Calculated properties

Li<sub>3</sub>Co<sub>4</sub>O<sub>7</sub> (Cm, monoclinic) / r²SCAN+U / volume: 8.2 Å³/atom
Ba<sub>2</sub>TiPoO<sub>6</sub> (Fm-3m, cubic) / hybrid DFT (HSE06) / calculated band gap: 3.35 eV
VCo<sub>3</sub>Be<sub>2</sub> (P-3m1, trigonal) / DFT-PBEsol / calculated band gap: 0.00 eV
uranium trioxide (P2/m, monoclinic) / DFT (r2SCAN) / bulk modulus: 72 GPa
RbAcSiSe<sub>4</sub> (P2<sub>1</sub>, monoclinic) / r²SCAN+rVV10 / volume: 30.7 Å³/atom
EuH<sub>2</sub>S<sub>2</sub> (P2<sub>1</sub>/m, monoclinic) / r²SCAN+rVV10 / net magnetic moment: 1.40 μB/atom
La<sub>4</sub>BiO<sub>4</sub>I (C2/m, monoclinic) / r²SCAN+rVV10 / net magnetic moment: 0.00 μB/atom
Ca4MnO5 (C2/m) / r²SCAN+U / density: 3.72 g/cm³ / energy above competing phases: 18 meV/atom
Cs2TiI6 (Fm-3m) / DFT (r2SCAN) / formation energy: -1.33 eV/atom
Li3CoFe3O8 (P1) / r²SCAN+U / density: 3.50 g/cm³ / energy above competing phases: 112 meV/atom
cesium auride (P6<sub>3</sub>/mmc, hexagonal) / DFT (r2SCAN) / formation energy: -0.28 eV/atom
GdRh<sub>5</sub>H<sub>3</sub> (P31m, trigonal) / DFT (r2SCAN) / shear modulus: 65 GPa / Young's modulus: 173 GPa
bismuth (I4<sub>1</sub>/acd, tetragonal) / r²SCAN+rVV10 / density: 11.00 g/cm³ / energy above competing phases: 127 meV/atom / cohesive energy: 2.42 eV/atom / states at Fermi level: 0.58 per eV per atom; vs experiment: Bi (R-3m): density = 9747 kg/m³ (293 K), cohesive energy = 208 kJ/mol (enthalpy of atomization)
Sc<sub>2</sub>Ti<sub>2</sub>B<sub>5</sub>C (P-3m1, trigonal) / DFT-PBEsol / density: 4.13 g/cm³ / states at Fermi level: 0.32 per eV per atom
Li<sub>4</sub>UZrN<sub>4</sub> (P2/m, monoclinic) / DFT (r2SCAN) / volume: 10.9 Å³/atom
iron palladium (P4/nmm, tetragonal) / DFT (r2SCAN) / largest atomic moment: 3.19 μB / magnetisation: 1.44 T / size of the spin polarisation at Fermi level: 61 % / lead of parallel spins over the best other order: 8 meV per magnetic atom; vs experiment: FePd (L1_0, P4/mmm): saturation magnetisation = 1.37 T (298 K); FePd (P4/mmm): ordered moment = 3.01 μB (powder, for Fe, neutron diffraction at room temperature)